Simulation summary

At the HSE06 hybrid DFT level, CuScTiS4 in Imma, orthorhombic shows a theoretical least direct gap of 0.33 eV, a theoretical band gap with spin-orbit coupling of 0.32 eV and a theoretical least direct gap with spin-orbit coupling of 0.32 eV. At the HSE06 hybrid DFT level, GdV(PO4)2 in C2, monoclinic shows a theoretical least direct gap of 3.50 eV. According to HSE06 hybrid DFT, C13H8BrI2NO in P-1, triclinic has a theoretical least direct gap of 2.79 eV, a theoretical band gap with spin-orbit coupling of 2.73 eV and a theoretical least direct gap with spin-orbit coupling of 2.77 eV. According to HSE06 hybrid DFT, KSrTbWO6 in F-43m, cubic (remark: 4f levels left out) has a theoretical least direct gap of 3.99 eV, a theoretical band gap with spin-orbit coupling of 3.85 eV and a theoretical least direct gap with spin-orbit coupling of 3.85 eV. According to HSE06 hybrid DFT, cubic GdNiSb has a theoretical least direct gap of 1.55 eV and a theoretical band gap with spin-orbit coupling of 0.47 eV. According to HSE06 hybrid DFT, KCu2MoCl8 in P-1, triclinic has a theoretical least direct gap of 0.68 eV. According to r2SCAN meta-GGA, GdAgS2 in P4_12_12, tetragonal has a theoretical least direct gap of 1.99 eV. At the HSE06 hybrid DFT level, LaPuN2I in P2_1/m, monoclinic shows a theoretical least direct gap of 1.97 eV. At the r²SCAN+rVV10 level, Fr3BAs2 in C2/c, monoclinic shows a theoretical least direct gap of 1.50 eV, a theoretical band gap with spin-orbit coupling of 1.42 eV and a theoretical least direct gap with spin-orbit coupling of 1.50 eV. According to HSE06 hybrid DFT, Na4SrHg3F12 in Im-3 has a theoretical least direct gap of 3.98 eV, a theoretical band gap with spin-orbit coupling of 3.87 eV and a theoretical least direct gap with spin-orbit coupling of 3.90 eV. At the HSE06 hybrid DFT level, RbLiAl2Cl8 in R-3, rhombohedral shows a theoretical least direct gap of 7.08 eV and a theoretical band gap with spin-orbit coupling of 7.03 eV. According to HSE06 hybrid DFT, CrSe2 in R3m, rhombohedral has a theoretical least direct gap of 0.71 eV. In experiments on CrSe2 (1H (trigonal prismatic) monolayer, P63/mmc), the band gap is 0.75 eV (monolayer, film, nanostructure, scanning tunneling spectroscopy). According to r²SCAN+rVV10, C17H17BrO5 in P21 has a theoretical least direct gap of 3.76 eV. According to HSE06 hybrid DFT, C18H32Cl2CoN12O4 in P-1 has a theoretical least direct gap of 4.60 eV. At the HSE06 hybrid DFT level, ZnV2O4 in I4_1/a, tetragonal shows a theoretical least direct gap of 2.94 eV. At the HSE06 hybrid DFT level, Sr3CaIrO6 in R-3c, rhombohedral shows a theoretical least direct gap of 1.41 eV.